Compound	Space group	System	Method	Remark	Result	lab value
clean IrO2(110) surface	-	etch step CHF3(g) → CHF (on 1 O) + 2 F (each on 1 Ir) (CHF3 breaking its C-F bond), periodic surface cell, 1.20 nm² in area	r2SCAN+rVV10	a structure isn't fully relaxed	F-C distance at the transition state (a bond that the reaction breaks) 2.38 Å; lower bound on the transition state's imaginary frequency 223 cm-1	-
B2 HfRu	Pm-3m, no. 221	-	RPBE	-	lattice constant a 3.269 Å	a = 3.225 Å (diffraction)
Si0.5Ge0.5(100)-(2×1), with one H on each dimer atom, after replacing 3.3 H per nm² by Cl	-	removal of one surface atom as SiCl(g), 1.23 nm² cell	RPBE//r2SCAN+rVV10	not checked against measurements; an upper bound; one random arrangement of the alloy	removal energy (at the easiest site found, with any ligands taken from the surface) 4.53 eV	-
reaction B2* → 2 B* on NiSi(111)	-	-	non-spin-polarized r2SCAN+rVV10//rev-vdW-DF2	the same calculation in rev-vdW-DF2 missed its lab check; these minima needn't be the lowest	forward barrier from the local minimum just before the transition state 0.367 eV; reverse barrier from the local minimum just after the transition state 0.084 eV	-
reaction Al(CH3)3(g) + 1/2 [NiCl2]2(g) → Ni(s) + Al(CH3)Cl2(g) + 2 CH3(g)	-	-	r2SCAN+rVV10//rev-vdW-DF2	this method missed its lab check, putting depositions too far uphill	electronic reaction energy 0.45 eV; reaction free energy with each gas at 1 bar (200 °C) -0.54 eV; reaction free energy with each gas at 1 bar (300 °C) -0.71 eV; reaction free energy with each gas at 1 bar (400 °C) -0.88 eV	-
Ru(PhEt) adsorbed on Ru(10-11)	-	PhEt: ethylbenzene	rev-vdW-DF2	this method missed its lab check	formation energy (against Ru(s), CH4(g) and H2(g)) 5.93 eV	-
CHCNH* → CNH* + CH* on Rh(111)	-	-	harmonic transition-state theory on rev-vdW-DF2	this method missed its lab check on barriers	log10 of the forward rate constant in s⁻¹ (200 °C) 5.8; log10 of the forward rate constant in s⁻¹ (300 °C) 7.1; log10 of the forward rate constant in s⁻¹ (400 °C) 8.1; log10 of the backward rate constant in s⁻¹ (300 °C, per site at unit coverages) 0.9	-
Cl/ε-TaN(10-11) (atomic adlayer, N-terminated substrate)	-	slab area 1.12 × 10⁻¹⁴ cm² per cell	rev-vdW-DF2	not checked against measurements; the surface itself rearranges; at best metastable in rev-vdW-DF2; a forced packing, past saturation	mean formation energy per adsorbate (14.3 per nm², against Cl2(g)) -1.37 eV	-
the reaction MoOCl3(g) + 3/2 HCHO(g) → Mo(s) + CO2(g) + 1/2 CO(g) + 3 HCl(g)	-	-	RPBE//rev-vdW-DF2	this method missed its lab check, putting depositions too far uphill	electronic reaction energy 0.47 eV; reaction free energy with each gas at 1 bar (200 °C) -0.67 eV; reaction free energy with each gas at 1 bar (300 °C) -0.88 eV; reaction free energy with each gas at 1 bar (400 °C) -1.08 eV	-
gas-phase dissociative electron attachment e⁻ + AlMe2(OSiH3) → AlMe2 + SiH3O⁻	-	-	PBE0-D3(BJ)//ωB97X-D3(BJ)	not checked against measurements	thermochemical threshold energy at 0 K 2.58 eV	-
ruthenium monosilicide	Pm-3m, no. 221	(112) APB, shift vector 1/2[11-1], laterally offset from the ideal fault structure	r2SCAN	rough	expansion normal to the fault 0.29 Å	-
β-silicon nitride	-	As_Si center, net charge +1 e	r2SCAN	such values missed their lab check; the frozen core may make Si's shifts 10 to 20% too large	initial-state Si 2p binding-energy shift from the perfect crystal (mean over 2 atoms 2.9 Å from the defect's centre) 0.64 eV; initial-state Si 2p binding-energy shift from the perfect crystal (mean over 2 atoms 3.0 Å from the defect's centre) 0.61 eV; initial-state Si 2p binding-energy shift from the perfect crystal (mean over 4 atoms 3.1 Å from the defect's centre) 0.63 eV	-
one added water molecule (whole or as two hydroxyls) in amorphous In-Ga oxide (In:Ga = 1:2)	-	charge 0, as two hydroxyls, with O bonded to In at 2.20 Å, In at 2.42 Å, In at 2.51 Å, and O bonded to Ga at 1.94 Å, Ga at 2.00 Å	r2SCAN	a learned potential made the glass	highest harmonic wavenumber of the defect's atoms, with the host held 3696 cm-1; mean Bader charge of that O -1.27 e	-
the reaction HCOOH* → COOH* + H* on Ir(111)	-	-	harmonic transition-state theory on optB88-vdW//rev-vdW-DF2	the same calculation in rev-vdW-DF2 missed its lab check on barriers	log10 of the forward rate constant in s⁻¹ (200 °C) 5.3; log10 of the forward rate constant in s⁻¹ (300 °C) 6.5; log10 of the forward rate constant in s⁻¹ (400 °C) 7.3; log10 of the backward rate constant in s⁻¹ (300 °C, per site at unit coverages) 0.8; log10 of the reaction probability per collision from the gas (300 °C) -3.8	-
HfO2:(Al,Ta) in the polar Pca2₁ phase, on 6.25% and 6.25% of cation sites respectively	-	stress-free cell, one SQS of composition Hf28Al2Ta2O64, uniform +P to -P reversal, polar ↔ spacer layers	PBEsol	the same calculation in r2SCAN+rVV10 missed its lab check; real films switch at far lower fields	intrinsic coercive field from the path's steepest slope (forward) 12.1 MV/cm; intrinsic coercive field from the path's steepest slope (backward) 11.6 MV/cm	-
layered hexagonal (held flat) GaN with Be on 4.17% of the cation sites and O on 4.17% of the anion sites	-	stress-free, one quasi-random Ga46Be2N46O2 cell	r2SCAN+rVV10	not checked against measurements	energy relative to the wurtzite phase 465.4 meV per formula unit	-
porous organosilicate glass (SiCOH) with two methyl groups to three Si (modelled as Si27C18O45H54)	-	one H2O molecule	transition-state theory on r2SCAN+rVV10	this method missed its lab check on average over such films; the glass is a bond-switching model; uncertain by an order of magnitude or more; a real film may be far more permeable; in some cells one of the path's saddles is unconfirmed, so the barrier may be too low, or a lower path may be missing	log10 of the permeability in mol/(m s Pa) (dilute gas, 200 °C, median over 5 cells) -11.8; log10 of the permeability in mol/(m s Pa) (dilute gas, 400 °C, median over 5 cells) -12.1	-
a free-standing (010) film of 6 cation layers cut from polar orthorhombic (Pca21) HfO2	-	polar axis c, with 1 HF taken up on each face per 26 Å² cell	LDA on r2SCAN+rVV10 geometries	not checked against measurements; sensitive to the arrangement of H	magnitude of the difference between its faces' vacuum levels 0.00 eV	-
A15 Mo3Sn	Pm-3n	r2SCAN structure	r2SCAN + Boltzmann transport with a constant relaxation time	this method missed its lab check on Hall coefficients for a constant mean free path; the mean Hall coefficient's sign depends on the scattering that is assumed	ordinary weak-field Hall coefficient at 295 K (negative if electron-like) 0.763 ×10⁻¹⁰ m³/C	-
α-cristobalite SiO2 cut along the (101) plane and hydroxylated to 4.9 Q³ Si–OH groups per nm²	-	etch step (*O)3Si(OCH3) + H2O(g) → (*O)2Si(OCH3)(OH) + *OH (H2O breaking the Si-O back bond), simulation box with 1.63 nm² in-plane area	RPBE//r2SCAN+rVV10	r2SCAN+rVV10 missed its lab check on barriers	activation barrier (from the adsorbed state) 1.93 eV; transition-state energy (relative to the separated reactants) 1.57 eV; reverse barrier 0.31 eV	-
boron nitride	F-43m, no. 216	Fe_i center	r2SCAN with HSE06 band edges	a lower state may be missing	zero phonon line (electron capture at charge +2) 3.15 eV; relaxation energy (electron capture at charge +2) 0.58 eV; mean phonon energy (electron capture at charge +2) 130 meV; lower bound on the Huang Rhys factor (electron capture at charge +2) 4.4; classical barrier to nonradiative capture (electron capture at charge +2) 2.86 eV; emission width at 300 K (electron capture at charge +2) 0.65 eV	-
wurtzite AlN	P63mc	V on Al's site, charge +2, no free-carrier scattering, 1e20 defects/cm³, 300 K, relaxation-time approximation	PBEsol (partly with r2SCAN force constants) + T-matrix and Boltzmann transport	the same calculation in r2SCAN missed its lab check on dopants that give free carriers; the defect's scattering is probably a little low	phonon frequency (below which 50% of the heat is carried) 3.8 THz; phonon mean free path (below which 50% of the heat is carried) 400 nm	-
titanium aluminide	P4/mmm, no. 123	S bound to the Ti vacancy, S with 4 Ti and 8 Al neighbors, incl. Ti vacancy formation, μ_S from H2S with H2 as product, μ_Ti from pure Ti	RPBE on rescaled r2SCAN geometries	not checked against measurements; run without spin, though r2SCAN would give the crystal moments	solution energy (without zero-point energy) 0.61 eV; solution energy (with zero-point energy from r2SCAN) 0.52 eV	-
bare rutile SnO2(110)	-	reaction Sn(acac)4* + 4 H* (on O) → Sn vacancy holding 4 H + Sn(acac)4(g) at a top Sn atom (originally bonded to 5 O), 1.29 nm² cell	RPBE//r2SCAN+rVV10	not checked against measurements; a state may be metastable; crowded by its periodic images; sensitive to the slab's thickness	desorption energy of the etch product -0.44 eV	-
PtAl2	Fm-3m	H trapped at a vacancy of Pt, H next to 2 Al	r2SCAN	not checked against measurements	binding energy of interstitial H to the vacancy (positive if they attract, without zero-point energy) 0.64 eV; binding energy of interstitial H to the vacancy (positive if they attract, with zero-point energy) 0.65 eV	-
Zr5Sb3Se	P63/mcm, no. 193	r2SCAN-relaxed structure	r2SCAN + spin-orbit coupling	-	mean Fermi velocity 3.46 ×10⁵ m/s	-
a-InZnO (In:Zn = 1:3)	-	O atom (bonded to 2 In and 2 Zn; 3.65 Å from the defect) at interstitial H (charge -1; as a hydroxyl; nearest metals Zn at 2.6 Å, In at 2.7 Å, In at 2.8 Å, Zn at 2.9 Å and Zn at 2.9 Å)	r2SCAN	such values missed their lab check; a learned potential made the glass; it may ionize in a larger cell; metals trap two of the electrons, and in HSE06 such forms are almost never as stable as charge +1	quadrupole coupling C_Q of ¹⁷O 3.96 MHz; field-gradient asymmetry η 0.57	-
Ta(CO)* ⟶ Ta* + CO* dissociation on the Al-terminated (110) facet of Al3Ta	-	-	RPBE//rev-vdW-DF2	-	activation barrier from the adsorbed reactant 1.45 eV	-
gaseous MoOClBr	-	name: bromochlorooxomolybdenum	ωB97M-V//ωB97X-D3(BJ)	not checked against measurements	vertical ionization energy 9.53 eV; adiabatic ionization energy 9.24 eV; vertical electron affinity 2.13 eV; adiabatic electron affinity 2.25 eV; anion vertical detachment energy 2.32 eV	-
isolated neutral S–Lu atom pair	-	lowest electronic state found, relative to the separated-atom limit	scalar-relativistic ωB97M-V	not checked against measurements	interaction energy (0.6 Å apart) 858.0 eV; interaction energy (0.7 Å apart) 502.4 eV; interaction energy (0.8 Å apart) 310.5 eV; interaction energy (0.9 Å apart) 194.8 eV; interaction energy (1 Å apart) 122.3 eV; interaction energy (1.1 Å apart) 77.55 eV	-
wurtzite ZnO with Mg on 25% of the cation sites, with the dopants filling whole columns along c	-	stress-free, Zn36Mg12O48 cell, single domain	LDA	not checked against measurements	piezoelectric constant e33 1.39 C/m²; piezoelectric constant e31 -0.67 C/m²; piezoelectric constant e15 -0.51 C/m²; piezoelectric constant e31,f of a clamped film -1.42 C/m²	-
bare Si(100), with buckled dimers (p(2×2)) versus amorphous Si2N2O with 1.7 NH2, 3.4 OH and 3.4 NH per nm²	-	initial uptake of (tert-butyl)phosphine with no inhibitor, precursor partial pressure 10 Pa	transition-state theory on r2SCAN+rVV10 (no better than guessing on published processes)	this method missed its lab check on sticking probabilities; first steps on ideal surfaces, not a film's selectivity; one patch of a glass that a learned potential made; the slab has a lower form; this approach missed its lab check on selectivity; uptake on bare Si may be too low	log10 of the uptake rate on bare Si over that on Si2N2O (400 °C) 14.7	-